How well do first-principles methods describe Cs2SO4 (Pnma)?

Bulk modulus: calculated: r2SCAN 27 GPa | lab: 28.4 GPa
Volume: calculated: r2SCAN 20.29 Å³/atom; B3LYP 21.71 Å³/atom; vdW-DF-cx 19.93 Å³/atom; LDA 18.44 Å³/atom; MS2 20.42 Å³/atom; HSEsol 19.68 Å³/atom; revTPSS 20.85 Å³/atom; PBE+D3 20.51 Å³/atom; PBEsol 19.83 Å³/atom; PBE 21.49 Å³/atom; PBE0 20.85 Å³/atom; r²SCAN+D3 19.87 Å³/atom; HSE06 20.81 Å³/atom; optB86b-vdW 19.88 Å³/atom | lab: 20.00 Å³/atom (diffraction)
Density: calculated: r²SCAN0 4.28 g/cm³; r2SCAN 4.23 g/cm³ | lab: 4.24 g/cm³ (orthorhombic, 293 K)
Formation energy: calculated: optB88-vdW -2.031 eV/atom; LDA -2.198 eV/atom; HSE06+D3 -2.061 eV/atom; PBE -1.861 eV/atom; PBE+D3 -1.95 eV/atom; PET-OMATPES (a learned potential that was trained on r²SCAN), at its own relaxed structure and not DFT's -2.034 eV/atom; PBE0 -1.945 eV/atom; r2SCAN -2.043 eV/atom; r²SCAN+rVV10 -2.108 eV/atom; HSEsol -2.022 eV/atom; vdW-DF-cx -1.986 eV/atom; PBEsol -1.966 eV/atom; revTPSS -1.866 eV/atom; HSE06 -1.939 eV/atom | lab: -1443 kJ/mol, or -2.137 eV/atom (formation enthalpy, orthorhombic); -339.38 kcal/mol, or -2.1024 eV/atom (formation enthalpy, II, single crystal)